Computed values

compound, space group, system, method, result, expt.
AuBSe2, "I-42d, #122", -, DFT (PBEsol), minimum optical phonon frequency ω_min at the Γ point (imaginary modes negative) -26.14 cm⁻¹; lowest photon energy hν with α ≥ 10 μm⁻¹ 1.789 eV; power reflection coefficient at 589 nm 45.25 %; refractive index at 589 nm 4.517; imaginary part of the refractive index at 589 nm 1.600; refractive index at 193 nm 2.302, -
InAl2P2Bi, "Imm2, #44", -, DFT (PBEsol), E_f -0.2 eV/atom, -
Co2Pt, "Fd-3m, #227", collinear uudd ordering, vdW-DF2, net spin moment 0.0 μB/atom, -
Ga6AuSr, "P4/mmm, #123", -, DFT (PBEsol), volume 20 Å3/atom, -
Sc2LiNaS4, "P3m1, #156", "biaxial ε∥ = -4.5%, (0001) plane", hybrid DFT (HSE06), a-axis lattice constant 3.542 Å; c lattice constant 26.38 Å; ρ_calc 2.874 g/cc; mean NN distance 2.580 Å; minimum distance from Li to its nearest neighbors 2.579 Å; maximum first-shell Li–neighbour separation r_max 2.694 Å, -
Se, "C2/c, #15", "biaxial ε∥ = +0.5%, (001) plane", rev-vdW-DF2, volume 29 Å3/atom, unstrained Se (P21/c): volume 30.28 Å³/atom (diffraction)
CoAg4Cu3, P3m1, +0.75% biaxial strain in the (10-10) plane, DFT (r2SCAN), c lattice constant 17.91 Å; ρ_calc 9.656 g/cc; mean NN distance 2.675 Å; minimum distance from Co to its nearest neighbors 2.736 Å; maximum first-shell Co–neighbour separation r_max 2.770 Å; perpendicular strain ε⊥ along the (10-10) normal -0.881 %, -
Mg4SrO5, "C2/m, #12", -, DFT (PBEsol), orientationally averaged effective hole mass (harmonic average) 0.903 m₀, -
Ir3Te2, R32, on the lattice of Pt3Te2, DFT (r2SCAN), mean NN distance 2.651 Å; mean Ir-site bond distance (CN = 8) 2.783 Å, -
AuPb2O2I, "R-3m, #166", -, MACE-MPA-0 (machine-learned potential), minimum optical phonon frequency ω_min at the Γ point (imaginary modes negative) 26.59 cm⁻¹, -
ZnPb3SeTe3, "P3m1, #156", -, DFT-LDA, orientationally averaged effective hole mass (harmonic average) 0.429 m₀; median ħω of optical transitions 3.257 eV, -
Ag2Nb5, "I4/mmm, #139", "biaxial ε∥ = -2.4%, (110) plane", PET-OMat-S (machine-learned potential), strain-induced change in total energy 12.44 meV/atom; average of the two in-plane principal stresses (tension taken as positive) -4.947 GPa, -